Computed values

## Fe4SeTe3 in P4mm, tetragonal
PBE+D3(BJ) results
V/N: 19.6 Å3/atom

## wurtzite gallium mononitride
GFN1-xTB (tight binding) results
V/N: 13.0 Å3/atom
experiment: volume 11.52 Å³/atom (diffraction)

## Fe2HfSi2 in Pbcm, orthorhombic, (100) biaxial strain, ε = -4.5%
GGA-PBE results
V/N: 12.3 Å3/atom

## Eu2STe in P4/mmm, tetragonal
r²SCAN results
V/N: 30.7 Å3/atom

## cubic cadmium(II) telluride in F-43m, cubic, uniaxial strain ∥ [001]: +1.2%
AM05 results
V/N: 34.8 Å3/atom
experiment: unstrained CdTe (F-43m): volume 34.01 Å³/atom (diffraction)

## BaSrZr2O6 in P4/mmm
rigid-ion Morse (force field) results
V/N: 14.6 Å3/atom

## MgZnO2 in P3m1, trigonal, ordered P3m1 structure with 50% unlike-atom pairs
rigid-ion Morse (force field) results
V/N: 11.8 Å3/atom

## Ge2HfTiO6 in Fm-3m
LDA results
V/N: 12.0 Å3/atom

## 2H-tungsten(IV) selenide
r²SCAN+rVV10 results
V/N: 20.7 Å3/atom
experiment: volume 20.26 Å³/atom (diffraction)

## CdHgTe2 in P3m1, at 1.5 GPa
Stillinger-Weber (force field) results
V/N: 32.7 Å3/atom

## galena (lead monosulfide) in Fm-3m, cubic
LDA results
V/N: 24.8 Å3/atom
experiment: volume 25.91 Å³/atom (150 K, diffraction)

## ScBiAl2O6 in P4/mmm, tetragonal
LDA results
V/N: 9.8 Å3/atom

## SnGeSe2 in R-3m, rhombohedral
r²SCAN results
V/N: 24.6 Å3/atom

## NiTi2 in Fm-3m, cubic
GGA-PBE results
V/N: 16.7 Å3/atom
experiment: NiTi2 (Fd-3m): volume 14.94 Å³/atom (diffraction)

## SnCSi6 in P-42m, tetragonal
GFN1-xTB (tight binding) results
V/N: 19.7 Å3/atom

## calcium metaniobate in P4_2/mnm, tetragonal, (001) biaxial strain, ε = -3.6%
r²SCAN results
V/N: 12.0 Å3/atom
experiment: unstrained CaNb2O6 (Pbcn): volume 12.41 Å³/atom (diffraction)